GW (G0W0@PBE) predicts that Sr2ZnN2 in I4/mmm, No. 139 has a theoretical VBM–CBM gap of 1.7 eV.

GW (G0W0@PBE) gives antiperovskite K3AuO a theoretical VBM–CBM gap of 0.8 eV.

DFT-PBE predicts that GaBAsSb in R3m, No. 160 (+2.4% (0001) biaxial strain) has a theoretical VBM–CBM gap of 0.5 eV.

GW (G0W0@PBE) predicts that KZnSb in P-6m2 (+1.5% biaxial strain in the (0001) plane) has a theoretical VBM–CBM gap of 1.0 eV.

HSE06@PBE predicts that antifluorite Na2S in Fm-3m (-2% biaxial strain in the (001) plane) has a theoretical VBM–CBM gap of 3.6 eV.

HSE06@PBE predicts that CaF2 in Fm-3m, No. 225 (at 4 gigapascals) has a theoretical VBM–CBM gap of 9.8 eV. Measurements on CaF2 (Fm-3m) at ambient pressure find a band gap of 12.0 eV (298 K).

DFT-PBEsol predicts that rock-salt BaS in Fm-3m (+1.5% biaxial strain in the (111) plane, other dimensions held) has a theoretical VBM–CBM gap of 2.1 eV. In the lab, unstrained BaS (rock salt, Fm-3m) shows a band gap of 3.8 eV (indirect).

optB88-vdW predicts that B3 AlSb (uniaxial [111] strain of +2.25%) has a theoretical VBM–CBM gap of 1.1 eV. Measurements on unstrained AlSb (F-43m) find a band gap of 1.63 eV (300 K).

DFT-PBEsol predicts that zinc-blende AlP (uniaxial [111] strain of -1%) has a theoretical VBM–CBM gap of 1.4 eV. In the lab, unstrained AlP (F-43m) shows a band gap of 2.45 eV (300 K).

HSEsol predicts that BeZnS2 in P-4m2, No. 115 (uniaxial [100] strain of -2.4%) has a theoretical VBM–CBM gap of 3.7 eV.

DFT-r2SCAN predicts that NiSi3P4 in I-42m, No. 121 has a theoretical VBM–CBM gap of 0.5 eV.

DFT-PBE predicts that ZnGeN2 in R-3m, No. 166 (-1.2% (0001) biaxial strain) has a theoretical VBM–CBM gap of 1.0 eV. In the lab, unstrained ZnGeN2 (Pna21) shows a band gap of 3.2 eV (powder, diffuse reflectance at room temperature).

B3LYP gives B1 BaO a theoretical VBM–CBM gap of 3.7 eV. When it is measured, the band gap is 3.95 eV.

DFT-HSE06 predicts that CaGaSiH in P3m1, No. 156 (-3% (0001) biaxial strain) has a theoretical VBM–CBM gap of 0.8 eV.

DFT-r2SCAN predicts that Ta2W3 in R-3m, No. 166 has a theoretical VBM–CBM gap of 0.0 eV.

RPBE predicts that D022 VAl3 in I4/mmm, No. 139 (+2% (001) biaxial strain) has a theoretical VBM–CBM gap of 0.0 eV.